{"formula": "CaAl4", "sg": "I4/mmm", "xc": "r2SCAN", "E_form [eV/atom]": -0.22}
{"formula": "Tl2Ag2TiS4", "sg": "P4_2/mcm, no. 132", "xc": "r2SCAN+rVV10", "B0 [GPa]": 30}
{"formula": "CaFe4O6", "sg": "Cmcm, no. 63", "xc": "r2SCAN", "magnetic moment [Bohr magnetons per atom]": 0.00}
{"formula": "ZrOS", "sg": "P2_13, no. 198", "xc": "r2SCAN+rVV10", "volume [A^3/atom]": 15.5, "experimental value": "volume 15.40 Å³/atom (diffraction)"}
{"formula": "ScTaC", "sg": "P-3m1, no. 164", "xc": "r2SCAN+rVV10", "volume [A^3/atom]": 15.3}
{"formula": "Co4AlSi3", "sg": "R3, no. 146", "case": "(21-31)-oriented surface", "xc": "r2SCAN", "γ_surf [J/m2]": 2.27}
{"formula": "Y2Fe2Co15", "sg": "R-3m, no. 166", "xc": "r2SCAN", "magnetic moment [Bohr magnetons per atom]": 1.60}
{"formula": "Mn3CrSe6", "sg": "R-3, no. 148", "xc": "r2SCAN", "E_form [eV/atom]": -0.76}
{"formula": "ZrTi2O", "sg": "Cmmm, no. 65", "case": "neutral oxygen vacancy defect, O-rich limit", "xc": "r2SCAN", "formation energy [eV]": 6.40}
{"formula": "LiNbO3-type ZnSnO3", "sg": "R3c, no. 161", "xc": "r2SCAN+rVV10", "magnetic moment [Bohr magnetons per atom]": 0.00}
{"formula": "TlSrO2", "sg": "Cmmm, no. 65", "xc": "r2SCAN", "magnetic moment [Bohr magnetons per atom]": 0.00}
{"formula": "Ir2Si", "sg": "Pnma, no. 62", "case": "Ga as a dilute alloying solute", "xc": "r2SCAN", "E_sol(Ga) [eV]": -0.95, "E_sol(Ga) at the solubility limit [eV]": -0.09, "ΔV_rel(Ga) [Å³]": 1.6}
{"formula": "Zr6As2O", "sg": "C2/m", "xc": "r2SCAN", "surface energy for the energetically favored orientation and termination [J/m2]": 1.46, "work function Φ for the most stable facet and termination [eV]": 3.75}
{"formula": "Mg3Ir5B2", "sg": "Pbam, no. 55", "xc": "r2SCAN", "shear modulus [GPa]": 90, "elastic modulus (E) [GPa]": 228}
{"formula": "BaLaPd2Sb2", "sg": "P-3m1, no. 164", "xc": "r2SCAN+rVV10", "equilibrium crystal shape (ECS) elongation": 1, "particle flatness (Wulff model)": 1.06, "mean surface energy of the equilibrium morphology [J/m2]": 0.969, "formation energy of a 5 nm nanoparticle [eV/atom]": -0.954, "sphericity of the equilibrium crystal shape": 0.96}
{"formula": "Cu2CdGeTe3S", "sg": "Cm, no. 8", "case": "(010)-oriented surface", "xc": "r2SCAN", "remark": "on (010), C next to Cd and Cu, H to Cu and Te", "CH4 dissociated-state energy with the fragments next to each other (r2SCAN meta-GGA) [eV]": 1.26}
{"formula": "orthorhombic Zr3N4", "case": "(100)-oriented surface", "xc": "r2SCAN+D4", "ionization energy [eV]": 5.67}
{"formula": "Ni2V2O7", "sg": "P2_1/c, no. 14", "case": "(010)-oriented surface", "xc": "r2SCAN", "ionization energy [eV]": 7.52}
{"formula": "Hf2Zr8MnSb5", "sg": "I422, no. 97", "case": "(100)-oriented surface", "xc": "r2SCAN", "γ_surf [J/m2]": 1.46}
{"formula": "AlSiCN", "sg": "P3m1, no. 156", "case": "nonmagnetic calculation", "xc": "r2SCAN", "volume [A^3/atom]": 10.4}
{"formula": "MoSi15C16", "sg": "I-43m, no. 217", "xc": "HSE06", "computed band gap [eV]": 1.27}
{"formula": "Sm8ZrPd7Sb16", "sg": "I-4m2", "xc": "r2SCAN", "E_form [eV/atom]": -0.92}
{"formula": "Ti3Ge", "sg": "I-4, no. 82", "xc": "LDA", "volume [A^3/atom]": 15.7}
{"formula": "Y2Ge", "sg": "Pnma, no. 62", "case": "(101)-oriented surface", "xc": "r2SCAN", "γ_surf [J/m2]": 1.08}
{"formula": "GaVO3", "sg": "P-1, no. 2", "case": "neutral vanadium vacancy defect, V-rich limit", "xc": "r2SCAN+U", "formation energy [eV]": 5.00}
{"formula": "La3GaN", "sg": "Pm-3m", "xc": "r2SCAN", "E_form [eV/atom]": -0.95}
{"formula": "TiSCl", "sg": "Pmmn, no. 59", "case": "(001)-oriented surface", "xc": "r2SCAN+rVV10", "γ_surf [J/m2]": 0.15}
{"formula": "Mg24Al15AsN32", "sg": "P1, no. 1", "xc": "r2SCANh", "computed band gap [eV]": 3.09}
{"formula": "PrCuGe2", "sg": "Cmcm, no. 63", "xc": "r2SCAN", "B0 [GPa]": 92}
{"formula": "BaRh12Si6", "sg": "R-3m", "xc": "r2SCAN", "computed band gap [eV]": 0.00}
{"formula": "Pt2Sn3", "sg": "P6_3/mmc, no. 194", "case": "(0001)-oriented surface", "xc": "r2SCAN+rVV10", "γ_surf [J/m2]": 1.05}
{"formula": "LuRu3B2", "sg": "P6/mmm, no. 191", "case": "(21-31)-oriented surface", "xc": "r2SCAN", "γ_surf [J/m2]": 2.39}